Rh2PtSn4 [C2/m] by r²SCAN -> Sn 5p electron count per atom (filled states) 2.4, band center ε_5p − EF of occupied Sn states -3.28 eV
Ti2NbRh5 [Pbam] by r²SCAN -> shortest Nb–Rh bond length 2.57 Å, shortest Ti–Rh bond length 2.58 Å
BaTiS3 [Cmc2_1] by r²SCAN -> rate of change of the band gap with pressure -137 meV/GPa, calculated bandgap volume deformation potential αV 6.07 eV, calculated V(∂Eg^dir/∂V) 6.07 eV, bulk modulus of elasticity 44.3 GPa [experiment: BaTiS3 (P63/mmc): bulk modulus 55.4 GPa (powder, synchrotron XRD in a diamond anvil cell)]
C12H10MnN4O10 [C2/c] by r2SCAN+rVV10 -> maximum integrated spin magnetization within an atomic sphere 4.15 μ_B